At the LAK level, Cu₂CdGeSe₂S₂ (P1, no. 1) (remark: doubtful: it includes the strain energy of another functional's geometry) shows an excess enthalpy over a mechanical mixture of I4̄ Cu₂CdGeSe₄ and I4̄ Cu₂CdGeS₄ of 5.218 meV/atom.
According to r²SCAN, V2NiSi2 (P4/mbm) has a 300 K lattice-scattering resistivity in the basal plane of 102.6 uOhm cm, a ρ_c (phonon-limited, 300 K) of 98.20 uOhm cm, a λ of 0.781 and an electron mean free path at room temperature of 1.897 nm.
According to PET-MAD-S 1.6 (machine-learned potential), Mo3WO12 (Cm) (+1.2% biaxial strain in the (001) plane) has an average volume per atom of 14.2 A^3/atom.
At the GGA-PBEsol level, Sr₂Pt₂Sn (Immm, no. 71) shows an electronic DOS in a window of about ±0.2 eV centered on the Fermi energy of 0.532 states/eV per atom, a G_VRH of 33.25 GPa, a Hill-averaged Young's modulus of 87.19 GPa, a Drude plasma energy ħω_p averaged over directions of 4.018 eV, a ρ_0λ averaged over transport directions of 18.42 10⁻¹⁶ Ω m² and a Poisson's ratio ν_H in the Hill approximation of 0.311.
At the GGA-PBEsol level, LaYGa₂In₂ (P3̄m1, no. 164) shows a product of resistivity and electron mean free path in the ab plane of 19.57 10⁻¹⁶ Ω m², a ρλ along the c-axis of 13.42 10⁻¹⁶ Ω m², a Poisson's ratio ν_H in the Hill approximation of 0.266, a longitudinal wave velocity of the polycrystalline aggregate of 3.819 km/s, an isotropic aggregate V_S of 2.156 km/s and a Debye temperature Θ_D from the average sound velocity of 249.4 K.
At the HSE level, Mg₄Si₃GeN₈ (P1, no. 1) (+2.4% uniaxial strain along [010], other dimensions held) shows a calculated bandgap energy of 4.90 eV.
According to r²SCAN, LiTiRhPb (F4̄3m, no. 216) (remark: without LO-TO splitting) has a highest Γ-point phonon frequency of 380 cm^-1.
At the r²SCAN+D4 level, S (C2/m, no. 12) shows an average volume per atom of 24.0 A^3/atom. Experiment gives S (Fddd) a volume of 25.76 Å³/atom (298 K, diffraction).
At the r²SCAN level, RuCu₂Ag (F4̄3m, no. 216) shows an electronic DOS in a window of about ±0.2 eV centered on the Fermi energy of 0.782 states/eV per atom, an average Fermi velocity of 2.787 10⁵ m/s, a spin polarisation near the Fermi level of -63.82 % and a largest on-site spin moment of 1.674 Bohr magnetons.
According to PET-OMat-S (machine-learned potential), V₂NiPd₅ (I4/mmm, no. 139) has an isotropic aggregate V_S of 2.876 km/s and a Debye temperature Θ_D from the average sound velocity of 394.5 K.
At the vdW-DF2 level, SrGe₄Se₂S₃ (Immm, no. 71) (remark: doubtful) shows a hole conductivity effective mass (directional harmonic mean) of 0.207 m_0.
At the GGA-PBEsol level, Ti2Nb4NiRu5 (I4/mmm) shows an isotropic aggregate V_S of 2.736 km/s and a Debye temperature Θ_D from the average sound velocity of 373.8 K.
At the GGA-PBEsol level, Sn₃Si₆C (Imm2, no. 44) (+2% biaxial strain in the (001) plane) shows an electronic DOS in a window of about ±0.2 eV centered on the Fermi energy of 0.147 states/eV per atom, an E_strained − E_unstrained of 6.994 meV/atom and a direction-averaged in-plane stress σ_ip (positive for tension) of 2.481 GPa.
According to Stillinger-Weber (force field), Hg₂CdSTe₂ (Cm, no. 8) has a G_VRH of 18.05 GPa, a Hill-averaged Young's modulus of 48.12 GPa, a Poisson's ratio ν_H in the Hill approximation of 0.333, a longitudinal wave velocity of the polycrystalline aggregate of 3.152 km/s, an isotropic aggregate V_S of 1.578 km/s and a Debye temperature Θ_D from the average sound velocity of 168.5 K.
According to PET-OMAD-S (machine-learned potential), BaSr3Ni4Si4 (I4mm) (+2.25% biaxial strain in the (100) plane) has a frequency of the lowest Γ-point optical mode (negative values denote imaginary frequencies) of 37.29 cm^-1.
At the rev-vdW-DF2 level, tetragonal GeS₂ (I4̄2d, no. 122) shows an average volume per atom of 23.3 A^3/atom. In the lab, it shows a volume of 22.88 Å³/atom (diffraction).
At the HSE level, FrFeF₆ (R3̄m, no. 166) (on the lattice of FrRuF6) shows a magnetization M of 0.38 μB per atom.
According to MS2, BaZn (Cmcm, no. 63) has an average volume per atom of 34.2 A^3/atom.
At the GGA-PBEsol level, BaSbO3 (R-3) (remark: doubtful) shows a hole conductivity effective mass (directional harmonic mean) of 0.642 m_0.
According to r²SCAN+D3(BJ), Rb₂CaMgSb₂ (P4̄m2, no. 115) has a frequency of the lowest Γ-point optical mode (negative values denote imaginary frequencies) of 59.61 cm^-1, an average high-frequency dielectric constant of 6.041 and a long-wavelength index of refraction (isotropic average) of 2.458.
At the HSEsol level, SrCu₂In₂ (I4/mmm, no. 139) shows an electronic DOS in a window of about ±0.2 eV centered on the Fermi energy of 0.404 states/eV per atom.
At the optB88-vdW level, fluorite-type AuIn₂ (+1.5% uniaxial strain along [110]) (remark: without LO-TO splitting) shows a highest Γ-point phonon frequency of 118 cm^-1.
At the HSE level, half-Heusler ScPdBi shows a calculated bandgap energy of 0.35 eV.
At the WC level, TaW₄Mo (P3̄m1, no. 164) shows an average volume per atom of 16.0 A^3/atom.